Calculated properties

Calculations on hexagonal-diamond Ge in P63/mmc (-3% uniaxial strain along [1-100]) with B3LYP yield a calculated E_g^dir of 0.810 eV. With SCAN0, we obtain for SeF₄ in No. 4 (at 0.5 GPa) a calculated E_g^dir of 6.771 eV. Measurements on WSe2 (P63/mmc) find a smallest direct gap of 1.69 eV (as the energy of the A exciton, extrapolated to 0 K, by reflectance contrast spectroscopy, on a flake 20 nm thick). With LDA (VWN), we obtain for 2H-WSe₂ a calculated E_g^dir of 1.478 eV. Calculations on Fr₄Na₄Te₃Se in No. 107 (+2% uniaxial strain along [110]) with r2SCAN yield a calculated E_g^dir of 2.224 eV. With DD-PBE0, we obtain for GaTaO₄ in No. 12 a calculated E_g^dir of 6.883 eV. Calculations on Ca3STe2 in I4/mmm (on the lattice of Sr3STe2) with DD-r²SCANH yield a calculated E_g^dir of 3.526 eV. With rVV10, we obtain for In₄Se₃S in No. 160 (at 1.5 GPa) a calculated E_g^dir of 0.203 eV. With HSEsol, we obtain for InAl₃N₂P₂ in No. 8 (remark: doubtful) a calculated E_g^dir of 0.568 eV. Calculations on Cd₂Ga₂O₅ in No. 160 (on the lattice of Zn2Ga2O5) with r2SCAN yield a calculated E_g^dir of 0.865 eV. With PBEsol, we obtain for MgIn2SnO6 in R3 (+1% uniaxial strain along [1-100], other dimensions held) a calculated E_g^dir of 1.790 eV. Calculations on AlB₂N₃ in No. 156 with r2SCAN yield a calculated E_g^dir of 4.903 eV. Calculations on Mg₂AlBiO₆ in No. 146 with PBEsol+D3 yield a calculated E_g^dir of 1.862 eV. With HSE06, we obtain for CaMg₂NBi in No. 123 (on the lattice of CaMg2NSb) a calculated E_g^dir of 0.184 eV and a median optical transition energy E_med of 3.930 eV. With LDA (VWN), we obtain for Y₂O₂Se in No. 164 a calculated E_g^dir of 2.311 eV. With HSE06, we obtain for KNaCdSnS₄ in No. 82 a calculated E_g^dir of 3.068 eV. With HSE06+D3(BJ), we obtain for GaAlTeS in No. 156 (-2.4% biaxial strain in the (0001) plane) a calculated E_g^dir of 1.602 eV. Calculations on K₂PtS₂ in No. 36 (at 1 GPa) with GW (G₀W₀@PBE) yield a calculated E_g^dir of 3.089 eV. With HSE06, we obtain for KNbCl₆ in No. 148 (at 8 GPa) a calculated E_g^dir of 3.170 eV. With LDA, we obtain for BaAg₂Cl₈ in No. 97 a calculated E_g^dir of 0.666 eV. With HISS, we obtain for BeZn₂Te₃ in No. 156 (at 1 GPa) a calculated E_g^dir of 3.236 eV. Experimentally, unstrained WO3 (monoclinic, P21/c) has a band gap of 2.8 eV. Calculations on WO3 in P21/c (+3.6% shear strain between [001] and [010]) with PBEsol (remark: doubtful: two programs disagree under PBEsol) yield a calculated E_g^dir of 1.744 eV. Calculations on monoclinic HfMo₂O₈ in No. 15 (-1% biaxial strain in the (001) plane) with B3PW91 yield a calculated E_g^dir of 4.746 eV. With HSE06, we obtain for BaCa2I6 in R-3m a calculated E_g^dir of 4.558 eV. Calculations on MgCd₂Se₃ in No. 164 (on the lattice of MgCd2S3) with WC yield a calculated E_g^dir of 1.005 eV. With r2SCAN, we obtain for Ba₂PSbO₆ in No. 225 a calculated E_g^dir of 3.164 eV. Measurements on unstrained SnS (orthorhombic puckered-layer (Pmcn), Pnma) find a smallest direct gap of 1.28 eV (300 K, polarized reflection/transmission). With HISS, we obtain for α-SnS (-2% uniaxial strain along [001]) a calculated E_g^dir of 1.928 eV. Calculations on B₂AsSb in No. 160 (+1.5% uniaxial strain along [1-100]) with HSE12s yield a calculated E_g^dir of 1.885 eV. Calculations on CaAg₂GeS₄ in No. 23 with evGW0@r²SCAN yield a calculated E_g^dir of 2.202 eV. Calculations on In₃PO₇ in No. 160 with AM05 yield a calculated E_g^dir of 2.069 eV. Calculations on Pb₂MgSSe₂ in No. 44 (+1.5% uniaxial strain along [100]) with PBEsol yield a calculated E_g^dir of 1.096 eV. With HSE03, we obtain for IrSbAs in No. 14 a calculated E_g^dir of 1.201 eV. When unstrained GaN (2H, P63mc) is measured, the band gap is 3.4 eV. Calculations on wurtzite GaN (+2.25% shear strain between [1-100] and [11-20]) with HSE06 yield a calculated E_g^dir of 3.138 eV, a strain energy E_s of 2.096 meV per atom and a stress in shear of 2.630 GPa.